Calculated properties

Calculations on monoclinic Zn<sub>3</sub>CdSe<sub>2</sub>Te<sub>2</sub> in Pm (biaxially strained by +2.4% in the (001) plane) with DFT (PBEsol) (remark: doubtful) yield a directional harmonic mean hole mass ⟨1/m<sub>h</sub>*⟩⁻¹ of 0.452 m_0.

Calculations on YSc3Al2N6 in Cm with PET-OMAD-S (machine-learned potential) yield a V/N of 11.1 A^3/atom.

Calculations on stannite HgCu<sub>2</sub>GeS<sub>4</sub> (biaxially strained by -1% in the (001) plane) with DFT (r2SCAN) yield a lattice parameter a of 5.454 Å, a unit-cell edge length c of 10.63 Å, a theoretical density of 5.551 g/cm³, a ⟨d<sub>NN</sub>⟩ of 2.300 Å, a shortest bond length from Ge to its first coordination sphere of 2.251 Å and a longest Ge bond length in the first coordination shell of 2.251 Å. In experiments on unstrained HgCu2GeS4 (I-42m), a = 5.487, c = 10.542 Å (diffraction). In experiments on unstrained HgCu2GeS4 (tetragonal, low-temperature modification, I-42m), the density is 5.5339 g/cm³ (X-ray density).

Calculations on monoclinic TiZrSe<sub>4</sub> in P2/m (+2.4% equibiaxial strain in (100), other strain components zero) with PBE+D3(BJ) yield a density of states within about 0.2 eV of the Fermi energy of 0.178 states/eV per atom, an energy relative to the unstrained structure of 9.921 meV/atom and an average in-plane stress (σ<sub>xx</sub> + σ<sub>yy</sub>)/2 (tensile > 0) of 2.949 GPa.

Calculations on rock-salt YSb in Fm-3m with DFT (PBEsol) yield a V/N of 28.6 A^3/atom. When YSb (Fm-3m) is measured, the volume is 29.28 Å³/atom (diffraction).

With DFT (PBEsol), we obtain for cubic BaSi2 in P4132 (remark: without LO-TO splitting) a highest-frequency Γ mode without LO–TO splitting of 368 cm⁻¹. In experiments on BaSi2 (orthorhombic, Pnma), the highest zone-centre phonon is 486 cm⁻¹ (film, Raman microscopy).

With vdW-DF-cx, we obtain for Ta4WTiC6 in C2/m (-1.2% biaxial strain in the (100) plane) a density of states within about 0.4 eV of the Fermi energy of 0.321 states/eV per atom, an energy relative to the unstrained structure of 6.138 meV/atom and an average in-plane stress (σ<sub>xx</sub> + σ<sub>yy</sub>)/2 (tensile > 0) of -7.741 GPa.

Calculations on monoclinic ZrSiC<sub>2</sub> in Cm with PET-MAD-S 1.6 (machine-learned potential) (remark: without LO-TO splitting) yield a highest-frequency Γ mode without LO–TO splitting of 995 cm⁻¹.

With DFT (PBEsol), we obtain for cubic PtCu<sub>3</sub> in Pm-3m a V/N of 12.4 A^3/atom.

Calculations on orthorhombic AsTaO<sub>4</sub> in Cmmm with DFT (PBE) yield a V/N of 12.5 A^3/atom.

Calculations on trigonal TiCaO<sub>2</sub>Te in P3m1 with MACE-MPA-0 (machine-learned potential) yield a compression modulus of 78 GPa.

With DFT (PBEsol), we obtain for trigonal ZnMgO<sub>2</sub> in P3m1 (biaxially strained by +1.5% in the (0001) plane) a V/N of 12.1 A^3/atom.

With hybrid DFT (HSE06), we obtain for rhombohedral GdAlO<sub>3</sub> (gadolinium aluminate) in R-3c a maximum local spin moment of 6.851 μ_B. Measurements on GdAlO3 (Pnma) find an ordered moment of 6.1 μB (for Gd, below 0.83 of the Néel temperature, neutron diffraction).

With DFT (PBE), we obtain for Cd7S5Se2 in R3m a ΔH<sub>f</sub> of -0.63 eV atom⁻¹.

With DFT-LDA, we obtain for Mg2Zn2Se3Te in P3m1 (on the lattice of Mg2Cd2Se3Te) a computed electronic band gap of 0.46 eV.

With DFT (PBEsol), we obtain for tetragonal VAg<sub>4</sub>O<sub>4</sub> in I-4 (biaxially strained by -0.5% in the (100) plane) a unit-cell edge length c of 4.221 Å, a theoretical density of 7.059 g/cm³, a ⟨d<sub>NN</sub>⟩ of 1.953 Å, a shortest bond length from Ag to its first coordination sphere of 2.227 Å, a longest Ag bond length in the first coordination shell of 2.391 Å and an out-of-plane strain normal to (100) of 0.633 %.

Calculations on ScYAl2N4 in P4/mmm (on the lattice of ScInAl2N4) with DFT (r2SCAN) yield a ⟨d<sub>NN</sub>⟩ of 2.106 Å and an average Y-site bond length (6 nearest neighbors) of 2.211 Å.

Calculations on cuprite-type silver oxide (-2.4% equibiaxial strain in (001), other strain components zero) with DFT (PBE) yield a ⟨d<sub>NN</sub>⟩ of 2.052 Å, a shortest bond length from Ag to its first coordination sphere of 2.052 Å and a longest Ag bond length in the first coordination shell of 2.052 Å.

With DFT (PBE), we obtain for tetragonal Al<sub>2</sub>GaNi<sub>9</sub> in P4/mmm a maximum local spin moment of 0.252 μ_B.

With DFT (PBE), we obtain for La2PbTiO6 in R-3 (+3.6% biaxial strain in the (0001) plane) a m<sub>e</sub>* of 2.49 m_0.

With DFT (PBE), we obtain for K2La2Sb2O in Imm2 a V/N of 31.0 A^3/atom.

Calculations on a 2D form of GaTe (gallium telluride) (uniaxial ΔL/L<sub>0</sub> = +2% along the in-plane direction orthogonal to a shortest lattice vector) with hybrid DFT (HSE06) yield a computed minimum direct band gap of 2.564 eV.

Calculations on monoclinic GeSiO<sub>4</sub> in P2<sub>1</sub> (+3% axial strain in the [100] direction) with DFT (PBE) yield an energy relative to the unstrained structure of 1.947 meV/atom and a uniaxial normal stress (compression negative) of 1.579 GPa.

Calculations on monoclinic VHf<sub>2</sub>C<sub>3</sub> in P2/m with DFT (r2SCAN) yield a ΔH<sub>f</sub> of -0.86 eV atom⁻¹.

Calculations on Ge2CoZnS4 in P4/mmm with DFT (PBEsol) yield a density of states within about 0.2 eV of the Fermi energy of 0.511 states/eV per atom and a spin polarization ratio near the Fermi energy of -53.84 %.

Calculations on trigonal SnMoS<sub>4</sub> in P-3m1 with DFT-LDA yield a computed electronic band gap of 0.00 eV.

With WC, we obtain for 3C-silicon carbide in F-43m a computed electronic band gap of 1.28 eV. In the lab, SiC (F-43m) shows a band gap of 2.2 eV (3C, bulk).

With DFT (PBEsol), we obtain for tetragonal ZrSi<sub>2</sub>Ge<sub>3</sub> in I-4m2 a computed electronic band gap of 0.00 eV.

With r2SCAN+D3(BJ), we obtain for trigonal W<sub>2</sub>SSe<sub>2</sub>Te in P3m1 a lattice parameter a of 3.319 Å, a unit-cell edge length c of 13.16 Å, a theoretical density of 9.069 g/cm³ and a ⟨d<sub>NN</sub>⟩ of 2.526 Å.

With PET-OMat-S (machine-learned potential), we obtain for trigonal Co<sub>3</sub>IrRu<sub>3</sub> in P3m1 a lowest optical-branch frequency at the BZ center (negative for an imaginary mode) of 29.77 cm⁻¹.

Calculations on rhombohedral GdLaH<sub>6</sub> in R-3m with DFT (PBE) yield a theoretical density of 6.337 g/cm³, a ⟨d<sub>NN</sub>⟩ of 2.293 Å, a lattice parameter a of 3.821 Å, a unit-cell edge length c of 18.79 Å and an average Gd-site bond length (8 nearest neighbors) of 2.300 Å.

With PBE+D4, we obtain for orthorhombic In<sub>5</sub>P<sub>4</sub>As in Imm2 (-3% axial strain in the [010] direction) a computed minimum direct band gap of 0.256 eV.